DFT results

We ran PBEsol on CoRh2Se4 (Fd-3m) and found that its ΔH_f is -0.4 eV per atom.
When the (10-10) surface of rhombohedral vanadium molybdenum fluoride (VMoF6) (R-3) (7.4 Å thick film) is calculated with LDA+U (remark: doubtful: it includes the strain energy of another functional's geometry), the γ_surf is 1.2 J m-2.
When the point defect Nb_Ta in cubic barium tantalum oxide (Ba3Ta4O12) (Im-3m) (substitution level 1/8) is calculated with OFR2 (remark: doubtful: it includes the strain energy of another functional's geometry), the energy of substitution is 0.2 eV.
When Fe substituting for Ni in La5Ni2Al (Fmmm) (1 in 8) is calculated with PBEsol, the DOS within ~0.4 eV of E_F is 1.113 states/eV per atom.
We ran r2SCAN+SOC on the (100) surface of Ti5Pd (Cmmm) (6.6 Å film) and found that its DOS within ~0.2 eV of E_F is 1.619 states/eV per atom.
We ran LDA on trigonal Sc7Hf2 intermetallic (P-31m) (remark: doubtful: it includes the strain energy of another functional's geometry) and found that its ΔH_f is 0.1 eV per atom.
When the point defect V_Ca× in rhombohedral calcium palladium silicide (Ca2Pd3Si) (R-3m) (24-atom supercell) is calculated with r2SCAN, the DOS within ~0.4 eV of E_F is 0.306 states/eV per atom.
We ran PBEsol on tetragonal CaLaZn intermetallic (I4mm) and found that its lowest ω_opt(Γ) (< 0 if imaginary) is 102.4 cm⁻¹.
When Co2Ni8Zn (C2/m) is calculated with r2SCAN, the DOS within ~0.4 eV of E_F is 0.926 states/eV per atom, the spin polarization P close to the Fermi level is -67.57 % and the highest spin moment of any atom is 2.014 Bohr magnetons.
When Pb substituting for Ga in Sc2AgGa (Fm-3m) (1 in 8) is calculated with r2SCAN, the DOS within ~0.4 eV of E_F is 0.717 states/eV per atom.
When orthorhombic Ba2SrPd intermetallic (Immm) is calculated with PET-MAD-S 1.6 (machine-learned potential) (remark: without LO-TO splitting), the highest-frequency Γ mode without LO–TO splitting is 121 cm⁻¹.
We ran vdW-DF2 on Ga substituting for Al in TaRuCoAl (F-43m) (1 in 8) (remark: doubtful: it includes the strain energy of another functional's geometry) and found that its energy of substitution is 1.1 eV.
When the (11-20) surface of rhombohedral lead cadmium tin telluride (Pb2CdSnTe4) (R3m) (11.2 Å thick film) is calculated with HISS, the E_vac − E_VBM is 5.2 eV.
We ran HSE06 on Heusler GaCu2Sc (110) (4.3 Å thick film) and found that its calculated band gap is 0.0 eV.
We ran r2SCAN on the (100) surface of SrPtAl2Si (I4mm) (8.4 Å film) and found that its mean nearest-neighbour (NN) spacing is 2.631 Å, its geometric slab thickness excluding atomic radii is 6.452 Å and its shortest interatomic distance is 2.460 Å.
When the (100) surface of monoclinic SrZn2Sn2 intermetallic (P21/m) (9.4 Å thick film) is calculated with HSEsol, the calculated band gap is 0.0 eV.
When DyCd2 (P6/mmm) is calculated with LDA, the DOS within ~0.2 eV of E_F is 5.313 states/eV per atom, the Fermi velocity averaged over the Fermi surface is 0.706 10⁵ m/s, the spin polarization P close to the Fermi level is -87.93 % and the highest spin moment of any atom is 4.629 Bohr magnetons.
As measured, AlCuS2 (I-42d) has a band gap of 3.5 eV (chalcopyrite). When chalcopyrite AlCuS2 is calculated with mBEEF, the calculated maximum bandgap in the neighbourhood of the Fermi energy is 2.533 eV and the calculated energy separation between the highest filled and lowest empty states is 2.533 eV.
We ran rVV10 on an atomically thin sheet of monoclinic zirconium tantalum tin selenide (ZrTaSnSe6) (Cm) (thickness 1 layer) and found that its DOS within ~0.2 eV of E_F is 0.301 states/eV per atom.
Experimentally, Mn2AlB2 (Cmmm) has an ordered moment of 0.71 μB (for Mn, 1.6 K, neutron powder diffraction). We ran PBEsol on Mn2AlB2 MAB phase (Cmmm) and found that its DOS within ~0.4 eV of E_F is 0.600 states/eV per atom, its spin polarization P close to the Fermi level is 13.15 % and its highest spin moment of any atom is 0.333 Bohr magnetons.
When orthorhombic Pd4Au intermetallic (Immm) is calculated with PBEsol, the elastic Debye temperature θ_D is 253.0 K.
We ran r2SCAN on the (101) surface of tetragonal magnesium gallium telluride (MgGa2Te4) (I-42m) (16.1 Å thick film) and found that its calculated smallest valence-to-conduction band gap at the same k-point is 1.367 eV.
We ran PBEsol on the (100) surface of tetragonal gadolinium telluride (GdTe2) (P4/nmm) (4.4 Å thick film) and found that its work function φ is 5.4 eV.
When orthorhombic ordered Zr1.25Ti0.75N (Pmm2) is calculated with HSE06, the DOS within ~0.4 eV of E_F is 0.387 states/eV per atom.